DFT results

Within MACE-MPA-0 (machine-learned potential), TaGeSi (space group P3212) is found to have a volume per atom of 15 Å³ per atom.
Within DFT (PBEsol), ScN (space group F-43m) (on the lattice of InN) is found to have a bulk elastic modulus of 104 GPa. Measurements on ScN (Fm-3m) find a bulk modulus of 221 GPa (powder, synchrotron XRD in a diamond anvil cell to 53.9 GPa).
Within DFT-LDA, SiC (space group No. 194) (uniaxial strain ∥ [11-20]: -2%) is found to have an electronic DOS in a window of about ±0.2 eV centered on the Fermi energy of 0.111 states/eV per atom, a strain energy of 6.057 meV atom⁻¹ and an axial stress under uniaxial loading (tensile positive) of -11.84 GPa.
Pb2AlNbO6 (space group No. 123) ((100)-plane biaxial strain: +2%, cell clamped out of plane) was studied in DFT (PBE), where its calculated band-gap energy equals 1.1 eV.
HfTa2C3 (space group No. 139) (uniaxial strain ∥ [100]: -0.8%) was studied in DFT (PBE), where its volume per atom equals 12 Å³ per atom.
Within AM05, Rh3PtNi2Al6 (space group No. 99) is found to have a volume per atom of 13 Å³ per atom.
Within DFT (PBEsol), SnGe2SiO8 (space group No. 44) (+1.5% (100) biaxial strain) is found to have an a of 6.229 Å, a b of 6.466 Å, a c of 5.942 Å, a calculated density of 5.828 g cm⁻³, an average nearest-neighbor distance of 1.863 Å and a shortest center-to-vertex distance in the Si coordination polyhedron of 1.816 Å.
Na4SiO4 (space group No. 2) (uniaxial strain ∥ [010]: -3%) was studied in PET-OMat-S (machine-learned potential), where its strain energy equals 3.366 meV atom⁻¹ and its axial stress under uniaxial loading (tensile positive) equals -2.713 GPa.
tetragonal HfH2 was studied in MACE-MPA-0 (machine-learned potential) (remark: doubtful: it relaxed to a cell whose proportions differ from the given one's by over 8%), where its E_f equals -0.6 eV per atom. As measured, HfH2 (I4/mmm) has a formation enthalpy of -133 kJ/mol (298 K).
Within DFT-LDA, TiF2Br2 (space group No. 65) is found to have a calculated band-gap energy of 0.4 eV.
alpha-Sn was studied in DFT (PBEsol) (remark: without LO-TO splitting), where its maximum zone-center phonon frequency (no LO-TO splitting) equals 185 cm^-1. In experiments on Sn (diamond cubic (alpha-Sn), Fd-3m), the highest zone-centre phonon is 198 cm⁻¹ (film, 300 K, Raman spectroscopy).
Within rVV10, ZnO (space group P4/nmm) (remark: doubtful) is found to have an electronic DOS in a window of about ±0.2 eV centered on the Fermi energy of 0.069 states/eV per atom.
KNbH3 (space group No. 221) was studied in PET-OMat-S (machine-learned potential), where its E_f equals 0.1 eV per atom.
Within HSE06 hybrid DFT, CdZnSn2O6 (space group R3) is found to have a calculated band-gap energy of 2.7 eV.
AgCu3O2 (space group No. 166) was studied in SevenNet-0 (machine-learned potential), where its elastic stiffness c44 equals 4.19 GPa, its ν (Hill average) equals 0.431, its longitudinal sound velocity vl (polycrystalline) equals 3.777 km/s, its aggregate shear-wave velocity VS equals 1.316 km/s and its elastic Debye temperature θD equals 184.6 K.
Within MACE-MPA-0+D3(BJ) (machine-learned potential), MgCd2ZnTe4 (space group No. 8) (+1.5% shear deformation between [100] and [010]) is found to have a strain energy of 0.191 meV atom⁻¹ and a shear stress of 0.125 GPa.
Within DFT (PBE), Ge3C (space group No. 115) is found to have an E_f of 0.5 eV per atom.
Within CHGNet 0.3.0+D3(BJ) (machine-learned potential), LiNbO3 (space group No. 12) (-1.5% (010) biaxial strain) is found to have a strain energy of 1.214 meV atom⁻¹ and a mean in-plane stress σ∥ (positive = tensile) of -1.132 GPa.
TaVSe5 (space group No. 107) was studied in r2SCAN meta-GGA, where its E_f equals -0.3 eV per atom.
Within DFT (PBEsol), a 2D sheet of GeSb2SeTe3 (uniaxial strain of +0.5% parallel to the shortest primitive vector) (remark: doubtful) is found to have an electron affinity χ of 4.8 eV.
La4Ti3O12 (space group R-3) (-2.25% biaxial strain in the (0001) plane) was studied in DFT (PBEsol), where its calculated direct gap Eg,dir equals 3.100 eV. Experiment gives unstrained La4Ti3O12 (R-3) a band gap of 3.95 eV (powder, diffuse reflectance onset).
AgCu2Al2 (space group No. 160) was studied in DFT (PBEsol), where its out-of-plane (c-axis) ρλ product equals 11.57 10⁻¹⁶ Ω m².
A 2D sheet of MoS2 was studied in GFN1-xTB (tight binding) (remark: without LO-TO splitting), where its maximum zone-center phonon frequency (no LO-TO splitting) equals 410 cm^-1.
RuCoSi4 (space group No. 166) (external pressure of 10 GPa) was studied in r2SCAN meta-GGA, where its relative volume variation equals -4.646 %.
CoNiAl2 (space group No. 123) (+3% (001) biaxial strain) was studied in EAM (force field), where its strain energy equals 15.22 meV atom⁻¹ and its mean in-plane stress σ∥ (positive = tensile) equals 7.103 GPa.
wurtzite GaP (space group No. 186) was studied in GW (G0W0@PBE), where its calculated direct gap Eg,dir equals 2.022 eV. When GaP (P63mc) is measured, the band gap is 2.19 eV (nanostructure, film, 10 K, photoluminescence excitation).
Ga2TeSe (space group R3m) (+1.5% uniaxial strain along [1-100]) was studied in PBE+D3(BJ) (remark: without LO-TO splitting), where its maximum zone-center phonon frequency (no LO-TO splitting) equals 284 cm^-1.
SiC3 (space group No. 44) (uniaxial strain ∥ [100]: +2%) was studied in GFN1-xTB (tight binding), where its calculated direct gap Eg,dir equals 1.546 eV.
A 2D sheet of WCrO6 (at the lattice parameters of WMoO6) was studied in HSE06 hybrid DFT (remark: doubtful), where its valence band maximum below the vacuum level equals 10.1 eV.
Within DFT (PBEsol), Au4NF (space group No. 215) (external pressure of 5 GPa) (remark: without LO-TO splitting) is found to have a maximum zone-center phonon frequency (no LO-TO splitting) of 707 cm^-1.
Hg2Zn3S4Se (space group R3m) was studied in DFT (PBE) (remark: doubtful: it includes the strain energy of another functional's geometry), where its E_f equals -0.5 eV per atom.
TaSiGe2 (space group No. 160) was studied in DFT (PBEsol), where its E_f equals 0.6 eV per atom.